crystal	space group	method	bulk modulus B [GPa]	expt.
ordered Mg0.5Zn0.5Se2	P2_1/c	r²SCAN	60	-
NiCoMnTiSb2	R3m	r²SCAN	128	-
AgCa2N	Cmcm	r²SCAN	55	-
Ga4Ni2Co3Ge2	Immm	r²SCAN	154	-
W5TaNa2N8	P-6m2	r²SCAN	249	-
Zn3Y2	Cmcm	r²SCAN	69	-
calcium azide	Fddd	r²SCAN	52	bulk modulus = 31 GPa
Ga2BaTe2Se2	Cccm	r2SCAN+rVV10	29	-
VSiO3	C2/c	r2SCAN+U	148	-
cubic sodium tungsten bronze W4Na3O12	Im-3	r²SCAN	156	-
Ti5Sc2CuO14	P-1	r2SCAN+U	165	-
RbK2TaO8	I-42m	r2SCAN+rVV10	42	-
double perovskite Ba2MgWO6	Fm-3m	r²SCAN	135	bulk modulus = 137 GPa (powder, high-pressure equation of state)
V7Nb7AlAsO32	P1	r2SCAN+U	227	-
Mg12SbTe10I	Pmm2	r2SCAN+rVV10	30	-
NbLiSeS	P6_3mc	r2SCAN+rVV10	79	-
Au7Pd3	C2/m	r²SCAN	163	-
parkerite (Bi2Ni3S2)	-	r2SCAN+rVV10	74	-
NdCu4P2	R-3m	r²SCAN	124	-
Al4Ba5Ge2O7	P-31c	r²SCAN	54	-
HfPdO4	P2/c	r²SCAN	204	-
VRb2CsSe3S	Pnma	r2SCAN+rVV10	19	-
Mo3Re2C	P4132	GGA-PBEsol	334	-
Gd2MgHfO6	P21/c	r²SCAN	162	-